Computed values

Q: What does PET-OMat-S (machine-learned potential) give for HfTi4C5 in R-3m (+3% uniaxial strain along [11-20])?
A: The volume is 10.9 Å³ per atom.

In the lab, C10H4Cl4N2O2 (C2/c) at ambient pressure shows a volume of 13.57 Å³/atom (173 K, diffraction).
Task: estimate the r2SCAN+D3(BJ) result for C10H4Cl4N2O2 in C2/c (at a pressure of 1.5 GPa).
Answer: volume 12.2 Å³ per atom

Experimentally, Cd3Nb (Pm-3m) has a volume of 18.72 Å³/atom (diffraction).
Task: estimate the MS0 result for Cd3Nb in Pm-3m.
Answer: volume 19.2 Å³ per atom

Task: estimate the LDA result for Cs2Cd2PBi in P4mm.
Answer: volume 31.0 Å³ per atom

Q: What does PET-OMat-S (machine-learned potential) give for Ta2Ga in I4/mmm?
A: The volume is 17.3 Å³ per atom.

As measured, IrNb (P4/mmm) has a volume of 15.68 Å³/atom (diffraction).
Q: What does PBEsol give for CuAu-type IrNb?
A: The volume is 15.5 Å³ per atom.

Task: estimate the MACE-MPA-0 (machine-learned potential) result for Pt2RhCu5 in P3m1.
Answer: volume 13.5 Å³ per atom

Q: What does PET-MAD-S 1.6 (machine-learned potential) give for ScCu2Zn in Fm-3m?
A: The volume is 14.3 Å³ per atom.

Q: What does PBEsol give for Ge2SnTe4 in C2/m?
A: The volume is 29.0 Å³ per atom.

Task: estimate the SevenNet-l3i5 (machine-learned potential) result for Ga2In3Na3N6 in P-6.
Answer: volume 15.0 Å³ per atom

Task: estimate the r2SCAN result for La4SbP2S in P2/m.
Answer: volume 29.2 Å³ per atom

Task: estimate the r2SCAN result for Ni3Ru3Mo2 in P-6m2.
Answer: volume 12.9 Å³ per atom